Within DFT (r2SCAN), CsAgCl2 [Pa-3] is found to have a mass density of 3.40 g/cm³, an energy above the lowest-energy combination of other phases of 79 meV/atom and a cohesive energy of 2.93 eV per atom.
Within r2SCAN+D4, S2O3Br3Cl [P-1] is found to have a magnetization M of 0.00 μB per atom.
Co1 F6 K2 Pd1 [P-1, No. 2] was studied in r2SCAN+U (remark: the magnetic order is undecided), where its largest atom-resolved magnetic moment equals 2.58 Bohr magnetons, its saturation magnetisation μ_0M_s equals 0.00 T and its energy by which FM order is favored over the best competing order equals 0.0 meV per magnetic atom.
Within DFT (r2SCAN), La1 Na1 Te2 [R-3m, No. 166] is found to have a magnetization M of 0.00 μB per atom.
Within r2SCAN+rVV10, Au1 Cs1 F4 [Immm, No. 71] is found to have a ΔE_f of -1.99 eV per atom.
Within DFT (r2SCAN), At1 F6 Tl1 [Cmme, No. 67] is found to have a volume per atom of 17.3 Å³ per atom.
MnSe2 [Pnnm] was studied in r2SCAN+rVV10, where its largest atom-resolved magnetic moment equals 4.27 Bohr magnetons, its saturation magnetisation μ_0M_s equals 0.00 T, its modulus of the electron spin polarization P(E_F) equals 0.0 % and its energy by which FM order is favored over the best competing order equals -40 meV per magnetic atom. In the lab, MnSe2 (P-3m1) shows a saturation moment per atom of 1.3 μB (monolayer, film, approximate, MBE-grown on GaSe-seeded GaAs). In the lab, MnSe2 (pyrite, Pa-3) shows an ordered moment of 5 μB (for Mn).
Cs1 H1 S1 [Pmc21, No. 26] was studied in DFT (r2SCAN), where its mass density equals 3.49 g/cm³, its energy above the lowest-energy combination of other phases equals -182 meV/atom and its cohesive energy equals 2.93 eV per atom.
Within PBEsol, Reuss's bound at 300 K, orthorhombic TiNiSi is found to have a PBEsol Reuss bulk modulus K_R at 300 K of 179.9 GPa.
F6 Ir1 Li1 Rb2 [Fm-3m, No. 225] was studied in DFT (r2SCAN), where its r2SCAN high-frequency relative permittivity equals 2.44.
Within DFT (r2SCAN), Cs2Pb2S3 [Cm] is found to have a magnetization M of 0.00 μB per atom.
Within DFT (PBE), Cd1 Mg1 N6 W3 [R3, No. 146] is found to have a volume per atom of 11.6 Å³ per atom.
CrTh2VS6 [P21/c] was studied in a test of r2SCAN's magnetic order (no splitting calculated), where its average altermagnetic splitting ⟨ΔE⟩ from HSE06 equals 0.000 eV.
Within vdW-DF-cx, Li1 N1 Sn1 [P63mc, No. 186] is found to have a volume per atom of 15.4 Å³ per atom.
Hg1 O7 S2 [P21, No. 4] was studied in DFT (r2SCAN), where its magnetization M equals 0.00 μB per atom.
Al4 Gd1 Lu1 [F-43m, No. 216] was studied in DFT (r2SCAN), where its bulk modulus equals 86 GPa.
Within DFT (PBE), Nb3 Ni5 Sb5 [C2, No. 5] is found to have a volume per atom of 20.0 Å³ per atom.
Within r2SCAN+U, Sr2Co2O5 [Pbam] is found to have a volume per atom of 12.8 Å³ per atom. In the lab, Sr2Co2O5 (Ima2) shows a volume of 13.36 Å³/atom (diffraction).
Within hybrid DFT (HSE06), Ba3 S4 Zn1 [I-43m, No. 217] is found to have a calculated smallest direct band-gap energy E_g,dir of 3.22 eV.
K2 O13 W4 [P-1, No. 2] was studied in r2SCAN+rVV10, where its magnetization M equals 0.00 μB per atom.
Co1 Cs1 F6 [C2/m, No. 12] was studied in r2SCAN+U, where its mass density equals 3.68 g/cm³ and its energy above the lowest-energy combination of other phases equals -28 meV/atom.
Within DFT (r2SCAN), Al1 Ru1 Ti2 [Fm-3m, No. 225] is found to have a magnetization M of 0.00 μB per atom.
Within DFT (PBE), Cl2 Co1 [Pbca, No. 61] is found to have a largest atom-resolved magnetic moment of 0.90 Bohr magnetons and a saturation magnetisation μ_0M_s of 0.17 T. Experiment gives Cl2 Co1 (rhombohedral, R-3m) an ordered moment of 3.1 μB (for Co, neutron diffraction).
Fe2CrSi [Fm-3m] was studied in DFT (PBE), where its magnetization M equals 0.00 μB per atom. In experiments on it, the saturation moment per atom is 0.525 μB (polycrystal, 5 K, SQUID magnetometry).